Calculated properties

Compound  Symmetry  Case  Theory  Remark  Result  experimental value
α-PbO2-type GeO2  -  -  HSE06  -  static dielectric constant ε_0 12.9  GeO2 (P42/mnm): static permittivity 14.5 (single crystal, in the basal plane, infrared reflectance)
Ga5As5H5I2BrCl2  P3m1  -  r²SCAN with independent particles and HSE06's gap  -  polarization anisotropy of the absorption onset 2.20 eV; IPA optical dielectric constant 5.81; theoretical maximum solar cell efficiency for a film 500 nm thick 23.1 %; linear absorption coefficient at a wavelength of 589 nm 1.10 per μm  -
LiLu2AgMg8S12  P1  -  r2SCAN  -  lattice contribution to the thermal conductivity along a at room temperature (Boltzmann transport, r2SCAN functional) 1.43 W/(m·K); b-axis lattice thermal conductivity at room temperature from the Boltzmann transport equation with r2SCAN 1.34 W/(m·K); lattice thermal conductivity along the c axis at room temperature (BTE, r2SCAN) 1.42 W/(m·K); MFP below which phonons contribute 50% of κ_lat at room temperature (r²SCAN, BTE) 19.2 nm; isotopically pure average lattice thermal conductivity at room temperature (r2SCAN, BTE) 1.39 W/(m·K); relative weight of four-phonon processes in the scattering of heat-conducting phonons at room temperature (r2SCAN Boltzmann transport) 16.0 %  -
MgGaCrO4  P4_122  -  r²SCAN+DMFT at 600 K with no U on the anions, paramagnetic, at long wavelengths  -  long-wavelength refractive index from DMFT 2.06  -
ε-NbN  P63/mmc  -  r2SCAN  -  enthalpy of formation -1.16 eV per atom  NbN (phase not stated): formation enthalpy -246.7 kJ/mol (298 K)
ReP3  Pnma  (100) slab  r2SCAN  may be polar  surface energy 1.55 J/m2  -
cubic RuTe2  -  -  r2SCAN  -  volume per atom 22.3 Å^3/atom  volume 21.75 Å³/atom (diffraction)
Ti2NbTe6  P-31m  -  r²SCAN+D4  -  B_0 29 GPa  -
MoTc4Si3  I4/mcm  spin-orbit: if heavy  isotropic Eliashberg theory in r²SCAN  -  isotropic Migdal–Eliashberg critical temperature 13.9 K  -
Ag2ZnSiTe4  I-4  (103) slab  r²SCAN+rVV10  -  surface energy 0.49 J/m2  -
BaBeGe  P63/mmc  -  r2SCAN  -  calculated density 4.86 g/cm3; cohesive energy (E_coh) 3.59 eV per atom; Fermi-level density of states 0.30 per eV per atom  -
PF3  P2_13  -  optB86b-vdW  -  net magnetic moment μ 0.00 μB/atom  -
V2Mo3O14  Pc  -  r²SCAN+U, of the electrons alone, at long wavelengths  -  refractive index (RI) 2.326; birefringence Δn 0.534  -
Mg4Ti2O3N3  P-3m1  start: r²SCAN  G0W0 from r²SCAN  -  G_0W_0(r²SCAN) QP spectral weight Z at the Fermi energy 0.65; Fermi-level band narrowing in r2SCAN-based single-shot GW -7 %; occupied bandwidth from G₀W₀ on top of r²SCAN 1.05 eV  -
Li10Au3Zn4GaAl2As10  C2  (150) slab  r2SCAN  -  surface energy 0.56 J/m2  -
NaSrCaAu2  P4_2/mnm  -  r2SCAN  -  enthalpy of formation -0.65 eV per atom  -
LiVS2  P31m  -  r²SCAN+rVV10  -  B_0 68 GPa  -
SbPo2Te2  R-3m  (01-12) slab  r²SCAN+rVV10  -  vacuum work function 4.39 eV  -
tetragonal Mo5Si3  I4/mcm  -  anisotropic Eliashberg theory in r²SCAN  -  T_c (anisotropic Eliashberg, r2SCAN, any SOC correction included) 1.5 K  -
Sc10TaNb9O40  C2  -  r²SCAN, of the electrons alone, at long wavelengths  -  refractive index (RI) 2.271; birefringence Δn 0.071  -
LaTiO2N  Ima2  (010) slab  r2SCAN  -  surface energy 1.30 J/m2  -
NiPt3O6  Cmmm  -  r²SCAN+U  -  calculated density 11.01 g/cm3; ΔE vs. competing phases -21 meV per atom  -
Ca2Pd6B  Fm-3m  -  r2SCAN  -  net magnetic moment μ 0.00 μB/atom  -
ZrTaC2  R-3m  (10-14) slab  r2SCAN  -  vacuum work function 3.44 eV  -